First-principles data

| Crystal | Space group | Case | experiment | Method | Remark | Result |
|---|---|---|---|---|---|---|
| MgZn3Se2TeS | Cm | - | - | PBEsol | - | density 4.689 g cm⁻³; ⟨dNN⟩ 2.431 Å; lattice parameter along the a axis 8.135 Å; b-axis length 8.132 Å; unit cell dimension c 5.760 Å; conventional unit cell angle β 90.72 ° |
| rhombohedral LaCuO3 | - | - | - | rMS-RPBEl | - | DOS within ~0.4 eV of EF 0.239 states/eV per atom |
| SrNi10Au2B6 | P1 | close pair | - | r2SCAN-L | - | DOS within ~0.4 eV of EF 0.449 states/eV per atom |
| Zr-Fe-In compound Zr2FeIn | P4/mmm | - | - | PBEsol | doubtful | mean carrier speed at the Fermi energy 2.842 10⁵ m/s |
| diplatinum silicide (Pt2Si) | I4/mmm | Pt-site Ga, with 3.12% gallium | - | r2SCAN | - | DOS within ~0.4 eV of EF 0.296 states/eV per atom |
| strontium copper germanide SrCuGe | P-6m2 | (11-20)-oriented surface, 12.5 Å thick layer | - | WC | doubtful | DOS within ~0.2 eV of EF 0.527 states/eV per atom |
| titanium platinum nickel silicide Ti3Pt2NiSi3 | Imm2 | - | - | HSE06 | - | calculated largest energy gap near the Fermi level 1.245 eV; calculated electronic gap between occupied and empty levels 1.245 eV |
| ruthenium nickel silicide RuNi3Si4 | R3 | Si-site Bi (next to 6 Ni, 1 Ru and 6 Si), 1 out of 16 | - | MVS | - | DOS within ~0.4 eV of EF 0.314 states/eV per atom |
| iridium zinc germanide IrZn2Ge | P63/mmc | (0001)-oriented surface, 12.3 Å thick layer | - | rev-vdW-DF2 | - | DOS within ~0.2 eV of EF 0.223 states/eV per atom |
| Sn3SiGe | Imma | - | - | PBEsol | - | bulk modulus 52 GPa |
| HfCoAl | P-62m | - | - | PBEsol | - | elastic modulus C33 179.2 GPa; elastic modulus C44 102.9 GPa; VRH Poisson's ratio 0.339; polycrystalline longitudinal sound velocity 4.953 km/s; aggregate shear-wave velocity VS 2.444 km/s; θD^el 331.4 K |
| GeSi4 | I41/amd | (0 0 1)-oriented surface, 6.8 Å thick hydrogen-passivated film | - | HSE06 | - | E_vac − E_CBM 3.3 eV |
| orthorhombic CuGeO3 | Pmma | Ru substituting for Ge, 25% Ru | undoped CuGeO3 (Pmma): optical gap = 3.5 eV (roughly, at an unstated temperature, from the absorption edge) | r2SCANh | not the ground state | calculated largest energy gap near the Fermi level 1.127 eV; calculated electronic gap between occupied and empty levels 1.127 eV; largest local spin magnetic moment μ_spin 0.733 Bohr magnetons |
| Ga2Al2N3P | R3m | - | - | PET-OMat-S (machine-learned potential) | - | elastic modulus C44 65.65 GPa; VRH Poisson's ratio 0.266; Vickers hardness (empirical model) 11.39 GPa; polycrystalline longitudinal sound velocity 7.481 km/s; aggregate shear-wave velocity VS 4.225 km/s; θD^el 593.6 K |
| Cu7IrAl8O16 | P2/m | far pair | - | r2SCAN | - | shortest Ir–Ir distance 5.674 Å |
| Cr3Si-type trimolybdenum silicide | - | Mo-site Bi, 1 out of 24 | - | SOGGA | - | DOS within ~0.4 eV of EF 0.530 states/eV per atom |
| FeCo4Ni3B4 | Amm2 | - | - | r2SCAN | - | lattice parameter along the a axis 7.137 Å; b-axis length 4.148 Å; unit cell dimension c 7.029 Å |
| vanadium manganese arsenide VMn2As | Fm-3m | As-site P, 1 out of 8 | - | r2SCAN | - | ΔE_sub -1.0 eV |
| Er-Pd-Sn compound ErPd2Sn | Fm-3m | - | band gap = 0 eV (a metal, no gap) | HSE06 | - | calculated band gap 0.0 eV |
| ZrB12 | Fm-3m | (001) surface, 3.7 Å film | - | MVS | - | DOS within ~0.2 eV of EF 0.428 states/eV per atom |
| Sb2AsS2 | C2/m | Sb-site Au (3-fold site), 1 out of 12 | - | optB86b-vdW | doubtful: it includes the strain energy of another functional's geometry | ΔE_sub 1.5 eV |
| MgCd4Se5 | I-4 | (100) surface, 4.8 Å film | - | HSE06 | - | E_vac − E_CBM 4.0 eV |
| Mg3LuSc2N3O3 | C2/m | - | - | HSE06 | - | Sc–neighbour distance averaged over the 6 closest atoms 2.207 Å; Lu–neighbour distance averaged over the 6 closest atoms 2.256 Å |
| Mn2NiAl3 | P4/mmm | (110) surface, 7.8 Å film | - | LDA | - | DOS within ~0.2 eV of EF 0.702 states/eV per atom; near-EF spin polarization -25.99 %; largest local spin magnetic moment μ_spin 3.126 Bohr magnetons |
| Ti-Ta-W compound TiTaW2 | F-43m | - | - | N12 | doubtful: it includes the strain energy of another functional's geometry | formation energy from the elements 0.0 eV/atom |
| TeAsCl | P3m1 | atomically thin sheet, 1 monolayer | - | MS0 | - | me* 0.17 m_e |
| In2AlAs3 | P63mc | Cd substituting for In (site 1 of 2), 1 in 16 | - | LDA | doubtful: it includes the strain energy of another functional's geometry | ΔE_sub 0.7 eV |
| Y5Hf3N8 | R-3m | neutral N vacancy (next to 3 Hf and 3 Y), 32-atom cell | - | r2SCAN | - | DOS within ~0.4 eV of EF 0.218 states/eV per atom |
| Mn-Ni-Zn-Cd compound MnNiZn4Cd2 | P4/mmm | - | - | PET-OMat-S (machine-learned potential) | - | elastic modulus C44 43.25 GPa; largest normal-mode wavenumber at the simulation cell's Brillouin-zone center 208.8 cm-1; E_mix (ref. MnNiZn6 and MnNiCd6, both P4/mmm) 68.95 meV/atom; VRH Poisson's ratio 0.322; polycrystalline longitudinal sound velocity 3.604 km/s; aggregate shear-wave velocity VS 1.848 km/s |
| In4Sb3Se | I-42m | - | - | HSE06 | - | DOS within ~0.4 eV of EF 0.259 states/eV per atom |
| Ir-Au-Zn compound Ir2AuZn3 | P4/mmm | Zn-site Mg (next to 4 Au, 4 Ir and 6 Zn), 1 out of 12 | - | r2SCAN | - | ΔE_sub -0.5 eV |
| La2SeSTe4 | Pm | - | - | rev-vdW-DF2 | - | lattice parameter along the a axis 4.279 Å; b-axis length 4.302 Å; unit cell dimension c 12.84 Å; density 6.408 g cm⁻³; ⟨dNN⟩ 2.995 Å; Se–neighbour distance averaged over the 5 closest atoms 3.066 Å |